- rubidium sodium indium iodide (Rb2NaInI4) (P2/m, #10): DFT-r2SCAN V/N 44.4 Å³ per atom
- cesium yttrium telluride (CsYTe2) (P6_3/mmc, #194): DFT (LDA) V/N 36.2 Å³ per atom
- IrAsTe (Pmn2_1, #31): LAK (remark: doubtful: the gap is so narrow that the bands may be inverted) conduction-band effective mass 0.38 m₀
- GaB4P4Sb (I-4, #82): DFT-PBEsol orientationally averaged effective hole mass (harmonic average) 0.358 m₀, GH 111.5 GPa, VRH Young's modulus 262.1 GPa, elastic modulus C11 264.0 GPa, elastic modulus C12 58.29 GPa, elastic modulus C13 78.67 GPa
- ScAlGe (P21/m): N12 calculated VBM–CBM gap 0.00 eV
- GaAl3As3Sb (P3m1, #156), +2.4% (0001) biaxial strain, out-of-plane dimension fixed: DFT-r2SCAN total energy per atom referenced to zero strain 14.06 meV atom⁻¹, ⟨σ∥⟩ (tension positive) 3.640 GPa
- intermetallic BaLuIn2 (P4/mmm, #123): DFT-r2SCAN density of states within about 0.2 eV of the Fermi energy 0.653 states/eV per atom, average Fermi velocity 5.056 10⁵ m/s
- intermetallic Sr2LaCu (P4mm, #99), at the lattice parameters of Ca2LaCu: DFT-PBEsol (remark: doubtful) phonon-limited in-plane resistivity ρab at 300 K 113.2 μΩ cm, phonon-limited resistivity along the c axis at 300 K 182.9 μΩ cm, electron-phonon mass enhancement parameter λ 0.991, electron MFP at 300 K 1.314 nm
- Ag2HgGeS2Se2 (Fmm2, #42), at the lattice parameters of Ag2HgSnS2Se2: DFT-HSE06 calculated VBM–CBM gap 0.73 eV
- D022 tantalum trialuminide (I4/mmm, #139): DFT-PBEsol density of states within about 0.2 eV of the Fermi energy 0.169 states/eV per atom, average Fermi velocity 3.278 10⁵ m/s
- titanium dioxide(B) (C2/m, #12), +1% uniaxial deformation along [001]: DFT-PBEsol V/N 11.9 Å³ per atom [experimental value: unstrained TiO2 (P42/mnm): volume = 10.41 Å³/atom (diffraction)]
- zirconium(IV) nitride (R-3m, #166), (0001) in-plane biaxial strain of -1.6%: GW (G₀W₀@HSE06) calculated minimum direct energy gap 1.955 eV [experimental value: unstrained Zr3N4 (cubic Th3P4 type, I-43d): band gap = 1.6 eV (direct; spectroscopy combined with theory, soft X-ray spectroscopy)]
- cesium potassium lithium chloride (CsK2LiCl4) (Cmmm, #65): LDA (VWN) (remark: doubtful) orientationally averaged effective hole mass (harmonic average) 1.669 m₀
- calcium osmium arsenide (CaOs2As2) (I4/mmm, #139): DFT-PBEsol B0 120 GPa
- intermetallic PtMn (Pm-3m, #221): DFT-HSE06 (remark: not the ground state) magnetic moment per atom 2.37 Bohr magnetons per atom
- MgHgTe2 (I-42d), at 3 GPa: DFT-HSE06 calculated VBM–CBM gap 1.84 eV
- In7P6As (R3m, #160): PET-MAD-S 1.6 (machine-learned potential) B0 63 GPa
- intermetallic BaMg2Ag2 (I4/mmm, #139): HSE12s (remark: without LO-TO splitting) highest optical phonon frequency at Γ 203 cm⁻¹
- intermetallic ScPdNi4 (F-43m, #216): SevenNet-0 (machine-learned potential) enthalpy of formation -0.42 eV atom⁻¹
- Mg2SnSiN4 (I-42m, #121), P = 2 GPa: DFT-PBEsol V/N 11.9 Å³ per atom
- barium thallium aluminum oxide (Ba2TlAlO5) (Imma, #74): MACE-MPA-0 (machine-learned potential) enthalpy of formation -2.39 eV atom⁻¹
- intermetallic TiZr5 (C2/m, #12): DFT-HSE06 enthalpy of formation 0.18 eV atom⁻¹
- rubidium magnesium cadmium fluoride (Rb2MgCdF6) (Fm-3m, #225), (001) in-plane biaxial strain of +0.75%: DFT-r2SCAN (remark: without LO-TO splitting) highest optical phonon frequency at Γ 489 cm⁻¹
- Ga2Al5P4Sb3 (R3m, #160): r2SCAN+D3(BJ) calculated VBM–CBM gap 0.18 eV
- potassium silver rhodium hydride (K2AgRhH6) (P-3m1, #164): LAK V/N 15.4 Å³ per atom
- AlIn3GeO8 (Cm, #8): optPBE-vdW (remark: doubtful: it includes the strain energy of another functional's geometry) enthalpy of formation -1.90 eV atom⁻¹
- intermetallic AgLaPtAu (R3m, #160): PET-MAD-S 1.6 (machine-learned potential) (remark: without LO-TO splitting) highest optical phonon frequency at Γ 162 cm⁻¹
- Sr2AsCl (R-3m), +3% biaxial strain in the (0001) plane, other dimensions held: DFT (LDA) wavenumber of the lowest-lying optical phonon at the Brillouin zone centre (negative if imaginary) 78.29 cm⁻¹
- intermetallic Zr2VMo (Fm-3m, #225): BEEF-vdW (remark: not the ground state) Debye temperature from elastic wave velocities 293.8 K
- strontium stannate (Cmcm, #63), under uniaxial strain of +1.6% in the [100] direction, other dimensions fixed: CHGNet 0.3.0+D3(BJ) (machine-learned potential) total energy per atom referenced to zero strain 2.297 meV atom⁻¹, σ_uniaxial (tensile > 0) 3.485 GPa
- intermetallic Mg3Cu3In (R-3m, #166): DFT-PBEsol (remark: without LO-TO splitting) highest optical phonon frequency at Γ 306 cm⁻¹
- vanadium tungsten sulfide (VW2S4) (C2/m, #12): DFT-PBEsol polycrystalline Poisson's ratio ν (Hill average) 0.216, longitudinal sound speed in the polycrystalline material 5.262 km/s, aggregate shear-wave velocity VS 3.166 km/s, Debye temperature from elastic wave velocities 421.6 K